With r2SCAN+D3(BJ), we obtain for CuV3O8 (C2/m) (remark: doubtful: it includes the strain energy of another functional's geometry) an enthalpy of formation of -2.18 eV per atom.

Calculations on scheelite LuNbO₄ with HSE06 (remark: doubtful: two programs disagree under PBEsol) yield an enthalpy of formation of -3.31 eV per atom.

Calculations on HfCr₃Al₂C₂ (P3m1) with TM yield an enthalpy of formation of -0.25 eV per atom.

With PBEsol, we obtain for BaSb₅O₈ (P4/m) an enthalpy of formation of -1.34 eV per atom.

With PET-OMAD-S (machine-learned potential), we obtain for SrPb₂ (P2₁/m) an enthalpy of formation of -0.39 eV per atom.

Calculations on Mg2ZrTiPt4Bi4 (I-4) with r2SCAN yield an enthalpy of formation of -0.70 eV per atom.

Calculations on Sr₃As₂ (R-3c) with PBEsol yield an enthalpy of formation of -1.07 eV per atom. In experiments on Sr3As2 (phase not stated), the formation enthalpy is -147.3 kcal/mol (298 K).

Calculations on In₆GaN₂Sb₅ (R3m) with r2SCAN yield an enthalpy of formation of 0.14 eV per atom.

With PBEsol, we obtain for Ba₂MgRhO₆ (Fm-3m) (remark: not the ground state) an enthalpy of formation of -2.10 eV per atom.

With HSE06, we obtain for VPt₃ (P6₃/mmc) (remark: doubtful: the run may have ended in a false, metastable or unconverged electronic or spin state) an enthalpy of formation of -0.58 eV per atom. In the lab, VPt3 (I4/mmm) shows a formation enthalpy of -110 kJ/mol (direct synthesis calorimetry at 1473 K).

Calculations on NpCuSbO (P4/nmm) with PBEsol yield an enthalpy of formation of -1.22 eV per atom.

With MACE-MPA-0 (machine-learned potential), we obtain for Fe3Ir8 (C2/m) an enthalpy of formation of -0.05 eV per atom.

With PET-OMat-S (machine-learned potential), we obtain for Mn₂Rh₃Sb (P-3m1) an enthalpy of formation of -0.30 eV per atom.

With LDA, we obtain for Co₂PtMn (Pmmm) (remark: not the ground state; doubtful) an enthalpy of formation of -0.01 eV per atom.

Calculations on Rh₅Ag (Cmmm) with SevenNet-0 (machine-learned potential) yield an enthalpy of formation of 0.17 eV per atom.

With RPA@r2SCAN, we obtain for pyrite-type SiO2 (Pa-3) an enthalpy of formation of -2.56 eV per atom. In experiments on SiO2 (phase not stated), the formation enthalpy is -910.7 kJ/mol (298 K).

With RPA@r2SCAN, we obtain for In₂SSe₂ (P-3m1) an enthalpy of formation of -0.66 eV per atom.

Calculations on MnPt₂Sn (Fm-3m) with AM05 (remark: doubtful: it includes the strain energy of another functional's geometry) yield an enthalpy of formation of -0.28 eV per atom.

Calculations on NbCo₆Ag₅ (Cmmm) with r2SCAN (remark: doubtful) yield an enthalpy of formation of 0.38 eV per atom.

Calculations on YTaPb (P4/nmm) with AM05 yield an enthalpy of formation of -0.14 eV per atom.

With PBEsol, we obtain for V₂AlC MAX phase (P6₃/mmc) an enthalpy of formation of -0.58 eV per atom. Experiment gives it a formation enthalpy of -188 kJ/mol, or -0.488 eV per atom (give or take 0.037, at 298 K, from a reaction's equilibrium temperature).

With HSE06+D3(BJ), we obtain for Ga₂TeSe (P-3m1) (remark: doubtful: it includes the strain energy of another functional's geometry) an enthalpy of formation of -0.50 eV per atom.

With r2SCAN, we obtain for NaAlS2 (I-42d) an enthalpy of formation of -1.43 eV per atom.

With rev-vdW-DF2, we obtain for ZrSnS4 (C2/m) an enthalpy of formation of -1.04 eV per atom.

Calculations on CuTlSeS (P-4) with SCAN+rVV10 (remark: doubtful: it includes the strain energy of another functional's geometry) yield an enthalpy of formation of -0.27 eV per atom.

With PET-OMat-S (machine-learned potential), we obtain for Cs₂LiMnH₆ (P-3m1) an enthalpy of formation of -0.23 eV per atom.

Calculations on Fe₄NiGa₂ (R-3m) with optB88-vdW (remark: doubtful: it includes the strain energy of another functional's geometry) yield an enthalpy of formation of -0.16 eV per atom.

Calculations on RbNa2Bi (Pmmn) with r2SCAN yield an enthalpy of formation of -0.50 eV per atom.

Calculations on C₆H₆N₂O₂Te (P-1) with r2SCAN+rVV10 yield an enthalpy of formation of -0.12 eV per atom.

With MACE-MPA-0 (machine-learned potential), we obtain for Mn4Fe7RhSi4 (P-43m) an enthalpy of formation of -0.37 eV per atom.

With r2SCAN, we obtain for Rb₅CuAs₂ (R-3m) an enthalpy of formation of -0.42 eV per atom.

With RPA@r2SCAN, we obtain for ZnHfN2 (P3m1) an enthalpy of formation of -1.10 eV per atom.